{"formula": "Sc5Ge3", "sg": "P63/mcm", "case": "-3% biaxial strain in the (0001) plane", "xc": "PET-OMAD-S (machine-learned potential)", "average volume per atom [Å3/atom]": 18.7}
{"formula": "tetragonal Fe5PtPd3Ni", "sg": "P4mm", "case": "-1.5% biaxial strain in the (100) plane", "xc": "SOGGA", "net magnetic moment μ [μB per atom]": 1.62}
{"formula": "YPd6Sb", "sg": "P4/mmm", "case": "-2.4% uniaxial strain along [001]", "xc": "r²SCAN", "calculated bandgap energy [eV]": 0.00}
{"formula": "SnGeO2", "sg": "Pc", "case": "+1% biaxial strain in the (010) plane", "xc": "DD-RSH-CAM", "calculated Eg^dir [eV]": 2.957, "median energy of optical transitions [eV]": 5.937}
{"formula": "orthorhombic yttrium diselenide (YSe2)", "sg": "Immm", "xc": "PET-MAD-S 1.6 (machine-learned potential)", "average volume per atom [Å3/atom]": 25.8}
{"formula": "trigonal W2CrSe4Te2", "sg": "P3m1", "case": "at 2 GPa", "xc": "HSE", "calculated Eg^dir [eV]": 1.250}
{"formula": "rhombohedral Fe6InSi", "sg": "R-3m", "case": "spins ferromagnetic", "xc": "GGA-PBEsol", "unit-cell parameter a [Å]": 4.056, "c [Å]": 20.05, "calculated density [g/cc]": 8.336, "mean NN distance [Å]": 2.382}
{"formula": "tetragonal CrCoPt6", "sg": "P4mm", "case": "-2% biaxial strain in the (001) plane", "xc": "r²SCAN", "net magnetic moment μ [μB per atom]": 0.00}
{"formula": "monoclinic C6H4BrNO", "sg": "P21/c", "case": "at 4 GPa", "xc": "HSE06+D3", "unit-cell parameter a [Å]": 14.60, "b-axis length [Å]": 5.910, "c [Å]": 6.100, "calculated density [g/cc]": 2.369, "mean NN distance [Å]": 1.209, "shortest N–X distance (X in the first shell) [Å]": 1.303, "lab value": "C6H4BrNO (P21/c): a = 15.06 Å (290 K, X-ray diffraction, on the paper's own axes)"}
{"formula": "tetragonal Pt9AuSn2", "sg": "P4/mmm", "case": "+3% biaxial strain in the (001) plane", "xc": "PET-OMat-S (machine-learned potential)", "average volume per atom [Å3/atom]": 16.7}
{"formula": "18R-tin diselenide", "xc": "r²SCAN+D3(BJ)", "calculated density [g/cc]": 5.832, "mean NN distance [Å]": 2.713, "unit-cell parameter a [Å]": 3.826, "c [Å]": 55.92, "average of the 3 shortest interatomic distances from the Se site [Å]": 2.713, "lab value": "SnSe2 (trigonal, P-3m1): density = 6.01 g/cm³"}
{"formula": "Cr2B", "sg": "Fddd", "case": "+1.5% uniaxial strain along [100]", "xc": "r²SCAN", "average volume per atom [Å3/atom]": 9.3, "lab value": "unstrained Cr2B (I4/mcm): volume = 9.67 Å³/atom (diffraction)"}
{"formula": "tetragonal Co2AgNi", "sg": "P4/mmm", "xc": "GGA-PBEsol", "average volume per atom [Å3/atom]": 12.0}
{"formula": "hexagonal W3Pt2", "sg": "P63/mmc", "xc": "vdW-DF-C09", "average DOS within approximately ±0.2 eV of the Fermi level [states/eV per atom]": 1.175}
{"formula": "orthorhombic SnSi2O6", "sg": "C222", "case": "P2 order with 33% unlike pairs", "xc": "r²SCAN", "ΔEf [eV per atom]": -2.47}
{"formula": "tetragonal Ti4RuFe3", "sg": "I4/mmm", "case": "at 2 GPa", "xc": "GGA-PBEsol", "average volume per atom [Å3/atom]": 12.7}
{"formula": "La2Cu2O5", "sg": "Pbam", "case": "-1.2% biaxial strain in the (001) plane", "xc": "DFT-LDA", "average DOS within approximately ±0.4 eV of the Fermi level [states/eV per atom]": 0.241}
{"formula": "ZrRuAs", "sg": "P-62m", "xc": "r²SCAN", "ΔEf [eV per atom]": -0.95}
{"formula": "rhombohedral InGaAl5Sb7", "sg": "R3m", "xc": "DFT-LDA", "calculated bandgap energy [eV]": 0.24}
{"formula": "rhombohedral Ge4SSe2Te", "sg": "R3m", "xc": "r²SCAN", "directional harmonic mean hole mass ⟨1/mh*⟩⁻¹ [m_0]": 0.427}
{"formula": "Ta2W3Mo2", "sg": "R-3m", "case": "+2% biaxial strain in the (0001) plane", "xc": "EAM (force field)", "strain energy Es [meV/atom]": 18.09, "mean in-plane stress (negative in compression) [GPa]": 8.724}
{"formula": "Ti2MoPt", "sg": "P4/mmm", "xc": "rVV10", "average DOS within approximately ±0.2 eV of the Fermi level [states/eV per atom]": 0.708, "Fermi velocity averaged over the Fermi surface [10⁵ m/s]": 3.276}
{"formula": "hexagonal RbKNaBi", "sg": "P63mc", "xc": "r²SCAN", "calculated density [g/cc]": 3.551, "mean NN distance [Å]": 3.555, "unit-cell parameter a [Å]": 5.772, "c [Å]": 11.56, "average of the 3 shortest interatomic distances from the Bi site [Å]": 3.332}
{"formula": "orthorhombic Ti3NbMn4", "sg": "Pmmm", "case": "+4.5% shear strain between [010] and [100]", "xc": "GGA-PBEsol", "average DOS within approximately ±0.2 eV of the Fermi level [states/eV per atom]": 0.919, "strain energy Es [meV/atom]": 4.589, "shear stress component [GPa]": 2.599}
{"formula": "Sc2NAs", "sg": "R-3m", "xc": "MACE-MPA-0 (machine-learned potential)", "remark": "without LO-TO splitting", "top zone-centre optical mode [cm-1]": 335}
{"formula": "monoclinic Cd4SnSiO8", "sg": "P2/m", "case": "at 1.5 GPa", "xc": "optB88-vdW", "CBM effective mass [m_0]": 0.15}
{"formula": "tetragonal TaRhPdZn", "sg": "I-4m2", "xc": "r²SCAN", "ΔEf [eV per atom]": -0.51}
{"formula": "tetragonal NaBaAgGeS4", "sg": "I-4", "xc": "GGA-PBEsol", "K0 [GPa]": 43}
{"formula": "orthorhombic SrIrPd", "sg": "Imma", "case": "on the lattice of SrIrNi", "xc": "r²SCAN", "average DOS within approximately ±0.2 eV of the Fermi level [states/eV per atom]": 0.544, "G_Hill [GPa]": 68.10, "Young's modulus E in the Hill approximation [GPa]": 182.2, "Poisson's ratio from the Hill-averaged bulk and shear moduli": 0.338, "polycrystalline P-wave velocity [km s⁻¹]": 4.813, "polycrystalline shear wave velocity [km s⁻¹]": 2.381}
{"formula": "87R-silicon carbide", "case": "+1.2% biaxial strain in the (11-20) plane", "xc": "HSE", "ε⊥ (normal to the (11-20) plane) [%]": -0.367}
{"formula": "tetragonal GdPd2Si2", "sg": "I4/mmm", "case": "-4.5% uniaxial strain along [001], other dimensions held", "xc": "HSE", "average DOS within approximately ±0.2 eV of the Fermi level [states/eV per atom]": 0.319, "electron spin polarization in an energy window around EF [%]": -2.48, "highest spin magnetic moment among all atomic sites [Bohr magnetons]": 7.093}
{"formula": "tetragonal MnMo3Ga4", "sg": "P4/mmm", "xc": "r²SCAN", "remark": "not the ground state", "net magnetic moment μ [μB per atom]": 0.49}